Computed values

Sn substituting for Sb in RhSbSe [P213] (1 in 16) was studied in HSE06, where its calculated largest energy gap near the Fermi level equals 1.063 eV and its calculated gap between the highest occupied and lowest unoccupied levels equals 0.000 eV.
Experiment gives BP (F-43m) a band gap of 2.2 eV (powder, optical spectroscopy). Within DD-r²SCANH, wurtzite BP [P6<sub>3</sub>mc] is found to have a calculated largest energy gap near the Fermi level of 1.776 eV and a calculated gap between the highest occupied and lowest unoccupied levels of 1.776 eV.
Within PBEsol+D3(BJ), In<sub>4</sub>Ga<sub>2</sub>TeSe<sub>5</sub> [P3m1] is found to have a calculated largest energy gap near the Fermi level of 0.204 eV and a calculated gap between the highest occupied and lowest unoccupied levels of 0.204 eV.
Within AM05, a substitutional nitrogen impurity at the oxygen site (6-fold site) in Rb<sub>2</sub>LaNb<sub>2</sub>O<sub>7</sub>Cl [P4/mmm] (doped with 7.14% nitrogen) is found to have a calculated largest energy gap near the Fermi level of 0.297 eV.
Within r²SCAN+D4, a substitutional lithium impurity at the magnesium site (site 1 of 2) in ordered Mg<sub>0.4</sub>Cd<sub>0.6</sub>S [R3m] (sublattice concentration 1/8) is found to have a calculated largest energy gap near the Fermi level of 2.234 eV and a calculated gap between the highest occupied and lowest unoccupied levels of 0.000 eV.
wolframite-type InTaO<sub>4</sub> was studied in GW (G0W0 from r²SCAN), where its calculated largest energy gap near the Fermi level equals 5.465 eV and its calculated gap between the highest occupied and lowest unoccupied levels equals 5.465 eV.
As measured, Ga0.75Al0.25As (alloy, F-43m) has a band gap of 1.81 eV (film, 300 K, direct, reflectivity). Within r²SCAN, Bi substituting for As (site 1 of 4) in Ga3AlAs4 [P3m1] (1 in 16) is found to have a calculated largest energy gap near the Fermi level of 0.716 eV and a calculated gap between the highest occupied and lowest unoccupied levels of 0.716 eV.
Within LDA, S substituting for O in H4CdCN2OCl2 [P-1] (1 in 4) is found to have a calculated largest energy gap near the Fermi level of 2.722 eV and a calculated gap between the highest occupied and lowest unoccupied levels of 2.722 eV.
A neutral vacancy on the oxygen sublattice (site 7 of 8) in HfSn<sub>2</sub>GeO<sub>8</sub> [Cm] (36-atom supercell) was studied in PBEsol, where its calculated largest energy gap near the Fermi level equals 1.281 eV and its calculated gap between the highest occupied and lowest unoccupied levels equals 1.281 eV.
Within PBEsol, a substitutional antimony impurity at the silicon site in HfGe<sub>2</sub>SiO<sub>8</sub> [Pm] (sublattice concentration 1/4) is found to have a calculated largest energy gap near the Fermi level of 1.450 eV and a calculated gap between the highest occupied and lowest unoccupied levels of 0.000 eV.
the cesium silver zirconium fluoride CsAgZrF<sub>6</sub> [P312] was studied in HSE06, where its calculated largest energy gap near the Fermi level equals 5.511 eV and its calculated gap between the highest occupied and lowest unoccupied levels equals 5.511 eV.
A neutral vacancy on the oxygen sublattice in a sheet of CaPb<sub>2</sub>O<sub>2</sub>Cl<sub>2</sub> (35-atom supercell) was studied in PBEsol (remark: doubtful), where its calculated largest energy gap near the Fermi level equals 1.540 eV.
ordered Hg<sub>0.25</sub>Zn<sub>0.75</sub>Te [P1] was studied in PBEsol, where its calculated largest energy gap near the Fermi level equals 0.556 eV and its calculated gap between the highest occupied and lowest unoccupied levels equals 0.556 eV.
Within HSE06, Na<sub>2</sub>ZnGeO<sub>4</sub> [Pc] is found to have a calculated largest energy gap near the Fermi level of 4.534 eV and a calculated gap between the highest occupied and lowest unoccupied levels of 4.534 eV.
Within r²SCANh, a substitutional chlorine impurity at the fluorine site in RaFAt [P4/nmm] (sublattice concentration 1/8) is found to have a calculated largest energy gap near the Fermi level of 4.223 eV and a calculated gap between the highest occupied and lowest unoccupied levels of 4.223 eV.
Y<sub>2</sub>OS<sub>2</sub> [P2<sub>1</sub>/c] was studied in DD-RSH-CAM, where its calculated largest energy gap near the Fermi level equals 4.150 eV and its calculated gap between the highest occupied and lowest unoccupied levels equals 4.150 eV.
In experiments on LaAlO3 (R-3c), the band gap is 5.6 eV (perovskite). Within sX-LDA, rhombohedral LaAlO<sub>3</sub> [R-3c] is found to have a calculated largest energy gap near the Fermi level of 5.123 eV and a calculated gap between the highest occupied and lowest unoccupied levels of 5.123 eV.
scheelite-type BaWO<sub>4</sub> [I4<sub>1</sub>/a] was studied in DD-r²SCANH, where its calculated largest energy gap near the Fermi level equals 7.887 eV and its calculated gap between the highest occupied and lowest unoccupied levels equals 7.887 eV.
LuSb2O4Cl [P4/mmm] was studied in HSE06, where its calculated largest energy gap near the Fermi level equals 1.724 eV and its calculated gap between the highest occupied and lowest unoccupied levels equals 1.724 eV.
A neutral Te-on-Hg antisite (next to 2 S and 2 Te) in Hg2Zn2STe3 [Cm] (32-atom cell) was studied in HSE06, where its calculated largest energy gap near the Fermi level equals 0.376 eV and its calculated gap between the highest occupied and lowest unoccupied levels equals 0.376 eV.
As measured, undoped RuAl2 (Fddd) has a band gap of 0.3 eV (polycrystal, 95% dense, Arrhenius fit of resistivity above 500 K). Within HSE06, a substitutional technetium impurity at the ruthenium site in TiSi2-type RuAl<sub>2</sub> (sublattice concentration 1/8) is found to have a calculated largest energy gap near the Fermi level of 0.542 eV and a calculated gap between the highest occupied and lowest unoccupied levels of 0.000 eV.
Within HSE06, In_Na^0 (site 1 of 2) in Na2InBiI6 [R3, No. 146] (40 atoms per supercell) is found to have a calculated largest energy gap near the Fermi level of 2.067 eV and a calculated gap between the highest occupied and lowest unoccupied levels of 2.067 eV.
A substitutional hafnium impurity at the bismuth site in bismuth aluminum fluoride BiAlF<sub>6</sub> [R-3] (sublattice concentration 1/4) was studied in HSE06, where its calculated largest energy gap near the Fermi level equals 6.214 eV, its calculated gap between the highest occupied and lowest unoccupied levels equals 0.000 eV, its total magnetization of the cell equals 1 μ_B and its max. atomic spin moment m<sub>s</sub> equals 0.151 μ_B.
TlCu2InCl6 [R-3] was studied in B3PW91, where its calculated largest energy gap near the Fermi level equals 3.071 eV and its calculated gap between the highest occupied and lowest unoccupied levels equals 3.071 eV.